{"formula": "Ag₂Na₃F₄Br", "sg": "Cm, no. 8", "xc": "DFT-HSE06", "V/N [Å3/atom]": 16.7}
{"formula": "ordered InAs₀.₇₅Sb₀.₂₅", "sg": "R3m, no. 160", "case": "-1.5% equibiaxial strain in (0001)", "xc": "r²SCAN+SOC", "V/N [Å3/atom]": 29.5}
{"formula": "GaPd₂Pt", "sg": "P4/mmm, no. 123", "xc": "rev-vdW-DF2", "V/N [Å3/atom]": 15.0}
{"formula": "MgCa₅", "sg": "P6̄m2, no. 187", "xc": "r²SCAN+SOC", "V/N [Å3/atom]": 40.1}
{"formula": "Zn₄Au₃Pd", "sg": "P4/mmm, no. 123", "xc": "DFT-HSE06", "V/N [Å3/atom]": 15.5}
{"formula": "Sn₅Si₂C", "sg": "P3m1, no. 156", "case": "pressurized to 4 GPa", "xc": "GFN1-xTB (tight binding)", "V/N [Å3/atom]": 23.4}
{"formula": "cubic rhenium trioxide", "case": "+0.5% uniaxial strain parallel to [111]", "xc": "WC", "V/N [Å3/atom]": 13.3, "experimental value": "unstrained ReO3 (Pm-3m): volume 13.02 Å³/atom (diffraction)"}
{"formula": "ordered Ba₀.₅Ca₀.₅N₂", "sg": "C2, no. 5", "case": "-3% equibiaxial strain in (001)", "xc": "WC", "V/N [Å3/atom]": 14.7}